Computed values

| crystal | symmetry | case | lab value | functional | result |
|---|---|---|---|---|---|
| SnB2O5 | #14 | - | - | HSE06 | computed minimum direct energy gap 3.93 eV; ρ 5.43 g/cm³ |
| LiYF4 | #125 | temperature: 300 | LiYF4 (I41/a): thermal conductivity 7.2 W/(m K) (along c, 300 K) | HSE06 | lattice thermal cond. κ_latt ∥ c (T = 300 K, HSE06, Boltzmann eq.) 4.45 W m⁻¹ K⁻¹ |
| Na2LiP7 | #2 | - | - | r²SCAN | formation energy from the elements -0.4 eV/atom |
| CaMgSn2Te4 | #99 | - | - | r2SCAN+rVV10 | ρ 5.49 g/cm³; signed distance to the hull of all other phases (positive above) 47 meV/atom; E_coh 3.46 eV/atom |
| HfSi2 | #180 | - | - | r²SCAN | modulus of rigidity 113 GPa; tensile modulus 268 GPa |
| Sc2O | #141 | - | - | linear response in r2SCAN | EPC constant λ 0.27 |
| TiGeO3 | #148 | - | - | r²SCAN | computed band gap 1.4 eV |
| Zr9N8 | #139 | - | - | r²SCAN | average volume per atom 13 Å3/atom |
| SrCu10O6 | #5 | - | - | r2SCAN+U | bulk modulus B 70 GPa |
| NbVO5 | P4 | - | - | HSE06 | computed minimum direct energy gap 3.38 eV |
| (10-13)-oriented TiNbN2 surface | #194 | - | - | r²SCAN | E_vac − EF 3.3 eV |
| face-centered cubic Ir | - | - | density 22.4 g/cm³ (fcc, 293 K), cohesive energy 690 kJ/mol (heat of atomization at 298 K) | r²SCAN | ρ 22.47 g/cm³; signed distance to the hull of all other phases (positive above) 0 meV/atom; E_coh 7.12 eV/atom; DOS at EF 0.87 per eV per atom |
| Li2Pb2O3 | #199 | - | - | HSE06 | computed band gap 2.2 eV |
| TiSn2SiO6 | R3m | - | - | HSE06 | computed band gap 1.7 eV |
| Sr3Mn2O7 | #139 | double counting: following, kelvin: 600 | - | r2SCAN+DMFT at 600 K, paramagnetic | DMFT spectral gap in the paramagnetic state 1.9 eV; largest screened local moment along one axis from paramagnetic DMFT 2.89 μ_B; highest DMFT-calculated instantaneous local moment along the quantization axis 3.09 μ_B |
| TlBi3 | #229 | - | - | r2SCAN+rVV10 | a-axis plasma energy ħω_p 9.12 eV; plasma frequency ωp along b 9.12 eV; ωp,c 9.12 eV; highest Drude plasma frequency along any direction 9.12 eV |
| Ru2TaIn | Fm-3m | - | - | HSE06 | computed band gap 0.4 eV |
| cubic BaFeO3 | - | - | bulk modulus 120 GPa (powder X-ray diffraction in a diamond-anvil cell to 50 GPa) | r2SCAN+U | bulk modulus B 149 GPa |
| LiGaSb2 | Pca21 | (012) surface | - | r2SCAN+rVV10 | specific surface energy 0.5 J/m² |
| (31-1)-oriented Zr5Mo surface | #12 | - | - | r²SCAN | E_vac − EF 3.1 eV |
| Mg3H2O2 | R-3m | temperature: 300 | - | r2SCAN+rVV10 | r2SCAN-BTE orientationally averaged lattice thermal conductivity at 300 K in the isotopically pure limit 20.99 W m⁻¹ K⁻¹; τ_4ph⁻¹/τ_tot⁻¹ for heat-carrying modes (r2SCAN-BTE, T = 300 K) 5.0 %; r2SCAN BTE mean free path Λ50 at 50% thermal conductivity accumulation at 300 K 20.5 nm |
| Cu2In6O5Br5 | Pmmn | - | - | r²SCAN | polarization contrast in reflectance at 555 nm 27 points |
| LiRhGeO4 | #74 | - | - | HSE06 | computed band gap 3.7 eV |
| BaLaTi2O5N | P1 | (1-10) surface | - | r²SCAN | specific surface energy 1.1 J/m² |
| CaYAs2 | R-3m | - | - | r²SCAN | ρ 4.49 g/cm³; signed distance to the hull of all other phases (positive above) 142 meV/atom; E_coh 4.40 eV/atom; DOS at EF 0.68 per eV per atom |
| ordered GeSe0.5S0.5 | #26 | temperature: 600, bands: hse06, carriers: holes, doping: 19 | - | strained cells' stresses (r2SCAN+rVV10) | longitudinal (P-wave) modulus fed into AMSET 59 GPa |
| (0001)-oriented MoAs2Te2 surface | #166 | - | - | r2SCAN+rVV10 | specific surface energy 0.1 J/m² |
| CuBe4CoO6 | #164 | temperature: 300 | - | HSE06 | lattice thermal cond. κ_latt ∥ c (T = 300 K, HSE06, Boltzmann eq.) 45.20 W m⁻¹ K⁻¹ |
| ScHf3N4 | R-3m | - | - | LDA | computed band gap 0.0 eV |
| phenakite (Be2SiO4) | - | - | band gap 8.5 eV (single crystal, 300 K, estimate from VUV reflection and luminescence excitation spectra) | HSE06 | computed band gap 7.9 eV |
| TiTaO2 | R-3m | - | - | SCAN | formation energy from the elements -2.5 eV/atom |
| ordered Mg0.75Cd0.25Te | #31 | - | - | r2SCAN with the gap of HSE06, with independent particles | optical constant k of the film at 248 nm 1.58; film refractive index at 248 nm 3.08 |